Task: estimate the DFT-r2SCAN result for cubic Fr₂AgAsCl₆ (Fm3̄m, cubic) (+1.2% equibiaxial strain in (001)).
Answer: volumetric mass density 4.761 g cm⁻³, average distance from each atom to its closest neighbor 2.779 Å, shortest Ag nearest-neighbour distance 2.671 Å, distance from silver to the furthest atom in its first coordination sphere 2.787 Å and strain along the (001) plane normal -1.133 %

Q: What does DFT-r2SCAN give for rhombohedral ordered In₀.₈Ga₀.₂P₀.₄Sb₀.₆ (R3m, rhombohedral) (+0.8% equibiaxial strain in (0001)) (remark: without LO-TO splitting)?
A: The highest phonon wavenumber at q = 0 (without LO–TO splitting) is 309 1/cm.

Measurements on AgGaTe2 (I-42d) find a volume of 29.51 Å³/atom (diffraction).
Q: What does DFT-HSE06 give for AgGaTe2 (I-42d)?
A: The volume is 31 Å³/atom.

Task: estimate the MACE-MPA-0 (machine-learned potential) result for tetragonal sodium cadmium phosphate (NaCdPO₄) (I4̄, tetragonal) (remark: without LO-TO splitting).
Answer: highest phonon wavenumber at q = 0 (without LO–TO splitting) 956 1/cm

Q: What does DFT-r2SCAN give for monoclinic PtAu₃ (C2/m, monoclinic) (+1.2% equibiaxial strain in (001))?
A: The D(E) averaged from about 0.2 eV below to about 0.2 eV above E_F is 0.350 states/eV per atom, the mean Fermi speed is 8.472 10⁵ m/s, the E_strain is 1.377 meV per atom and the mean in-plane stress (negative in compression) is 1.183 GPa.

Task: estimate the DFT-PBEsol result for monoclinic BeCu₂BrCl₃ (Cm, monoclinic).
Answer: one-third of the trace of the high-frequency dielectric tensor 4.034 and long-wavelength refractive index n_∞ averaged over polarisation directions 2.009

Experimentally, Mg0.25Zn0.75O (alloy, P63mc) has a band gap of 3.83 eV (film, optical absorption).
Task: estimate the DFT-HSE06 result for cubic ordered Mg₀.₂₅Zn₀.₇₅O (P4̄3m, cubic) (4 GPa).
Answer: calculated bandgap 3.0 eV

Q: What does DFT-PBEsol give for hexagonal scandium monosulfide (ScS) (P6₃/mmc, hexagonal)?
A: The D(E) averaged from about 0.2 eV below to about 0.2 eV above E_F is 0.608 states/eV per atom, the mean Fermi speed is 3.995 10⁵ m/s, the Voigt–Reuss–Hill shear modulus is 68.01 GPa, the E_VRH is 168.8 GPa, the elastic stiffness coefficient c11 is 170.9 GPa and the elastic stiffness coefficient c12 is 54.47 GPa.

Q: What does DFT-PBEsol give for tetragonal TaTiRu₃Co₃ (P4mm, tetragonal)?
A: The softest optical mode frequency at q = 0 (negative if unstable) is 119.5 1/cm, the ρ_ab (phonon-limited, 300 K) is 29.74 μΩ·cm, the phonon-limited resistivity along the c axis at 300 K is 47.64 μΩ·cm, the electron-phonon coupling constant λ is 0.581 and the electronic mean free path at T = 300 K is 3.152 nm.

Q: What does r2SCAN+D3(BJ)-ATM give for orthorhombic ScIr₂AgB₂ (Cmmm, orthorhombic)?
A: The D(E) averaged from about 0.2 eV below to about 0.2 eV above E_F is 0.423 states/eV per atom.

Task: estimate the r2SCAN+SOC result for monoclinic ordered ZrSi₀.₇₅Ge₁.₂₅ (Cm, monoclinic).
Answer: formation energy from the elements -0.6 eV/atom

Q: What does PET-MAD-S 1.6 (machine-learned potential) give for tetragonal Ga₄BP₅ (I4̄, tetragonal)?
A: The elastic stiffness coefficient c44 is 80.48 GPa, the Poisson's ratio (Voigt–Reuss–Hill average) is 0.215, the calculated Vickers hardness (empirical relation) is 9.657 GPa, the polycrystalline longitudinal elastic wave velocity v_l is 6.579 km s⁻¹, the polycrystalline transverse sound velocity is 3.965 km s⁻¹ and the Debye temperature from elastic constants is 496.7 K.